Formula & Space group & Case & measured & Method & Remark & Result \\
\hline
BaMgGe & P213 & (110) surface, 10.2 Å film & - & HSE06 & - & avg. NN distance r$_{NN}$ 2.828 angstrom; height difference between the highest and lowest nuclei in the film 9.093 angstrom; shortest nearest-neighbor distance 2.541 angstrom \\
Pd$_{3}$Te$_{2}$Se$_{2}$ & Cm, monoclinic & - & - & HSE06 & - & near-Fermi-level density of states (DOS, window half-width ≈ 0.4 eV) 0.372 states/eV per atom; alloy formation enthalpy from the C2/m parent compounds Pd$_{3}$Te$_{4}$ and Pd$_{3}$Se$_{4}$ 6.216 meV per atom \\
Ca$_{4}$Bi$_{6}$O$_{13}$ & Amm2, orthorhombic & - & band gap = 2.82 eV (powder, diffuse reflectance) & DD-RSH-CAM & - & calculated largest energy gap near the Fermi level 3.729 eV; calculated gap between the highest occupied and lowest unoccupied levels 3.729 eV \\
MnCo4 & I4/m & - & - & BEEF-vdW & - & calculated energy gap 0.0 eV \\
cubic double perovskite Sr$_{2}$AlNbO$_{6}$ & - & Cu atom occupying a Nb lattice site (CuNb), 1 out of 4 & - & PBEsol+DMFT & - & largest long-lived d-shell local moment in the paramagnetic state 0.000 μ_B; max. instantaneous d moment 0.943 μ_B \\
La$_{2}$NiAu$_{3}$Ge$_{4}$ & P$\bar{4}$m2, tetragonal & neutral Ge vacancy (VGe) (site 1 of 3), vs. pure elements, 30 atoms/cell & - & GAM & doubtful: it includes the strain energy of another functional's geometry & ΔE$_{f}$ 0.1 eV \\
ScZnGaAl & Pmmm, orthorhombic & - & - & HISS & - & near-Fermi-level density of states (DOS, window half-width ≈ 0.4 eV) 0.236 states/eV per atom \\
Sc$_{4}$RhNi$_{2}$ & R$\bar{3}$m, rhombohedral & (0001) face, slab thickness = 21.6 Å & - & r2SCAN & - & γ$_{surf}$ 1.0 J m⁻² \\
AgZn$_{2}$GaS$_{4}$ & I$\bar{4}$2m, tetragonal & - & - & PET-MAD-S 1.6 (machine-learned potential) & - & formation energy from the elements -0.8 eV atom⁻¹ \\
MgZr$_{3}$C$_{2}$ & P6$_{3}$/mmc, hexagonal & N atom occupying a C lattice site (NC), 1 out of 12 & - & r²SCAN+D3(BJ) & - & near-Fermi-level density of states (DOS, window half-width ≈ 0.4 eV) 0.507 states/eV per atom \\
CrGa$_{4}$ & R$\bar{3}$m, rhombohedral & W atom occupying a Cr lattice site (WCr), 1 out of 5 & - & LDA & doubtful: it includes the strain energy of another functional's geometry & ΔE$_{sub}$ 0.7 eV \\
Mg$_{4}$Ta$_{3}$MnN$_{8}$ & R$\bar{3}$m, rhombohedral & neutral Mg antisite on the Ta site (MgTa), 32 atoms per supercell & - & r2SCAN & - & near-Fermi-level density of states (DOS, window half-width ≈ 0.4 eV) 0.179 states/eV per atom; DOS spin polarization near E$_{F}$ 40.20 %; total magnetic moment per cell 7.776 μ_B; maximum local spin moment 3.915 μ_B \\